Calculated properties

PBEsol gives Cs5AgCl4 (space group I4/mmm) (uniaxially strained by +0.8% along [001]) an average volume per atom of 42.8 A^3/atom.

BEEF-vdW predicts that ScNb3 (space group P6_3/mmc) has an average volume per atom of 19.7 A^3/atom.

SevenNet-l3i5 (machine-learned potential) predicts that barium metatantalate (space group P-31m) has an average volume per atom of 16.1 A^3/atom.

AM05 predicts that Sr2ScTaO6 (space group I4/m) has an average volume per atom of 13.0 A^3/atom.

PET-OMat-S (machine-learned potential) gives CoPdNi2 (space group R3m) (under biaxial strain of +1.2% in the (0001) plane) an average volume per atom of 12.3 A^3/atom.

PBEsol predicts that LiAuH2 (space group R-3m) (uniaxially strained by +1.5% along [0001]) has an average volume per atom of 10.1 A^3/atom.

r2SCAN predicts that SrAu2Te2 (space group I4/mmm) has an average volume per atom of 27.1 A^3/atom.

r2SCAN gives A15 Ti3Ir (space group Pm-3n) (+3.6% biaxial strain in the (001) plane) an average volume per atom of 15.8 A^3/atom. When unstrained Ti3Ir (Pm-3n) is measured, the volume is 15.71 Å³/atom (diffraction).

rigid-ion Morse (force field) predicts that Sr5MgO6 (space group C2/m) has an average volume per atom of 15.8 A^3/atom.

HSE12s gives MgScIrCu (space group F-43m) an average volume per atom of 16.0 A^3/atom.

r2SCAN predicts that chalcopyrite magnesium silicon arsenide (at 0.5 GPa) has an average volume per atom of 23.2 A^3/atom.

r2SCAN predicts that TiAl5 (space group R-3c) has an average volume per atom of 15.9 A^3/atom.